## SrCaNCl in R3m
PET-OMAD-S (machine-learned potential) results
formation energy per atom: -1.60 eV atom⁻¹

## Sr6TaO8 in Fm-3m, Ca_Sr center, 1 in 12
r2SCAN meta-GGA results
a-axis lattice constant: 10.13 Å
average distance from the impurity site to the 6 nearest atoms: 2.474 Å
ΔV_atom/V_atom: -1.549 %

## NbWS2Te2 in Cm, sheet, 2 layers
DFT-LDA results
remark: doubtful
vacuum work function: 5.18 eV

## MgPt3O6 in Cmmm, Li_Mg center, 1 in 4
r2SCAN meta-GGA results
a-axis lattice constant: 7.130 Å
cell length b: 9.972 Å
c lattice constant: 3.143 Å
average distance from the impurity site to the 8 nearest atoms: 2.327 Å
ΔV_atom/V_atom: -0.282 %

## FePd6Zn5 in C2/m, (100) surface, 13.0 Å film
r2SCAN+rVV10 results
average DOS within approximately ±0.2 eV of the Fermi level: 0.378 states/eV per atom
spin polarisation of the electronic states near the Fermi level: -31.50 %
largest single-site spin moment (m_max): 3.382 Bohr magnetons

## LiSrZnF6 in P312, (11-20) surface, 10.3 Å film
HSE12s results
remark: doubtful: it includes the strain energy of another functional's geometry
E_surf: 0.37 J m-2

## Sc2Cu2Zn3 in C2/m, (100) surface, 8.3 Å film
DFT-LDA results
remark: doubtful: it includes the strain energy of another functional's geometry
E_surf: 1.85 J m-2

## Ni2AuCu in P4mm
MACE-MPA-0 (machine-learned potential) results
remark: without LO-TO splitting
highest Γ-point phonon frequency: 234 1/cm

## IrCo5Al2 in Amm2, neutral Al-on-Ir antisite, 32-atom cell
DFT (PBEsol) results
average DOS within approximately ±0.4 eV of the Fermi level: 1.273 states/eV per atom
spin polarisation of the electronic states near the Fermi level: -58.30 %
total magnetization of the cell: 24.96 Bohr magnetons
largest single-site spin moment (m_max): 1.375 Bohr magnetons

## KMg2Cd2As3 in R-3m
r2SCAN+D3(BJ)-ATM results
theoretical largest energy gap near the Fermi level: 0.655 eV
theoretical HOMO-LUMO energy gap ΔEHL: 0.655 eV

## LaPt4Zn6 in P-6m2, neutral Pt vacancy (10-fold site), 33-atom cell
sX-LDA results
average DOS within approximately ±0.4 eV of the Fermi level: 0.324 states/eV per atom

## Hf4AlP (100) in I422, 16.3 Å film
HISS results
theoretical energy band gap: 0.00 eV

## CaPtAl4 in P21/m
BLYP results
average DOS within approximately ±0.4 eV of the Fermi level: 0.326 states/eV per atom

## TiPd, (100) film, about 11 Å thick
DFT-LDA results
average DOS within approximately ±0.2 eV of the Fermi level: 1.411 states/eV per atom

## PtSbSe (11-20) in P3m1, 3.9 Å film
r2SCAN+SOC results
remark: doubtful
average DOS within approximately ±0.2 eV of the Fermi level: 0.762 states/eV per atom

## TiTa2NbC4 in P4/mmm, neutral Ta_Nb center, 32-atom cell
TPSS results
average DOS within approximately ±0.4 eV of the Fermi level: 0.318 states/eV per atom

## YPt5As in P4/mmm, neutral V_Y center, 28-atom cell
r2SCAN+D3(BJ)+SOC results
average DOS within approximately ±0.4 eV of the Fermi level: 0.377 states/eV per atom

## Ag2CdSnTeS2Se in Cm
r2SCAN meta-GGA results
volume: 27.5 Å^3/atom

## BaGaSnSb3 (010) in P2_1/m, 4.5 Å film
DFT (PBEsol) results
mean NN distance: 2.801 Å
film thickness t from the outermost nuclear positions: 2.682 Å
minimum atomic pair distance r_min: 2.579 Å

## Ta2NbMoSe8 in P-6m2, neutral V_Se center (site 1 of 4), 36-atom cell
HSE06 hybrid DFT results
average DOS within approximately ±0.4 eV of the Fermi level: 0.491 states/eV per atom

## Sr2Zn4InAl3 in P-4m2, neutral Al-on-Zn antisite (site 1 of 3), 30-atom cell, from the pure elements
SevenNet-0 (machine-learned potential) results
ΔEf: -0.03 eV

## NaAuSe2 in P21/c
PET-OMAD-S (machine-learned potential) results
volume: 23.8 Å^3/atom
experiment: volume = 23.74 Å³/atom (diffraction)

## Ca2Ir3ZnGa4 in P-4m2, Hg substituting for Ga (site 2 of 3), 1 in 16
SG4 results
average DOS within approximately ±0.4 eV of the Fermi level: 0.457 states/eV per atom

## Pd4AgSn, (100) slab, about 8 Å thick (on the ordered crystal's own axes), with Ni for the outermost Pd
TM results
remark: doubtful
vacuum work function: 4.35 eV